Calculated properties

1. Ti2Sn3O10 (space group Cmm2), In substitutional on Ti: the study of a defect (r2SCAN, against HSE06's band edges, with one trapped carrier's self-interaction removed) E_f(defect) at EF = (EV + EC)/2 for the most favorable chemical potentials 0.56 eV
2. K2NiF4-type Sr2MoO4 (101): r2SCAN meta-GGA vacuum work function 2.6 eV
3. LiMgSb (space group P63mc): r2SCAN+rVV10 volumetric mass density 3.53 g/cm3, E_hull (compound itself excluded from the hull) 75 meV atom⁻¹, cohesion energy 2.68 eV/atom
4. ordered CdTe0.2Se0.8 (space group I-4m2): DD-r2SCANH with spin-orbit coupling calculated band gap 1.4 eV; vs experiment: CdTe0.2Se0.8 (alloy, P63mc): band gap = 1.56 eV (film, optical absorption)
5. KCuTe2 (space group P4/nmm): r2SCAN+rVV10 atomic volume 29 Å³ per atom
6. Ti5Se4 (space group I4/m): r2SCAN meta-GGA atomic volume 18 Å³ per atom
7. ordered W0.2Mo0.8 (space group C2/m): r2SCAN meta-GGA net spin moment 0.0 μB per atom
8. Ba2PdO3 (space group Immm): r2SCAN+rVV10 surface energy γ of the lowest-energy face in its most stable termination 0.65 J/m2
9. GeVTe6 (space group C2/m): r2SCAN meta-GGA max. atomic moment 1.45 μB, Js 0.00 T, ferromagnetic stabilization energy relative to the lowest competing magnetic order -4 meV per magnetic atom
10. K2GeSe3 (space group P-1): the study of doping limits (r2SCAN+rVV10, against HSE06's band edges) n-type Fermi-level pinning position below the conduction band edge 0.29 eV
11. Ca16AgSi7O32 (space group Cm): r2SCAN meta-GGA bulk modulus B0 95 GPa
12. Ba3Sb2O6 (space group P-1): G0W0 from r2SCAN (with r2SCAN's spin-orbit coupling added) calculated lowest direct G₀W₀ quasiparticle gap including SOC 4.73 eV, calculated difference between the direct and fundamental band gaps (G0W0+SOC) 0.04 eV
13. CrOCl (space group Pmmn): r2SCAN+rVV10 energy barrier for interlayer sliding 4.15 meV Å⁻², interlayer sliding barrier (at the harder gap if there are two) 4.15 meV Å⁻²
14. ordered Ba0.5Sr0.5TiO3 (space group Fm-3m): G0W0 from r2SCAN calculated G0W0 band gap 3.42 eV; vs experiment: Ba0.5Sr0.5TiO3 (alloy, Pm-3m): optical gap = 3.2 eV (film, spin-coated at 8000 rpm on Si(100), annealed 850 C, reflectance Tauc plot)
15. ScTe5 (010) (space group Cmcm): r2SCAN+rVV10 vacuum work function 5.2 eV
16. Tb2OsAl4Si2 (space group I4/mmm): r2SCAN meta-GGA enthalpy of formation -0.7 eV/atom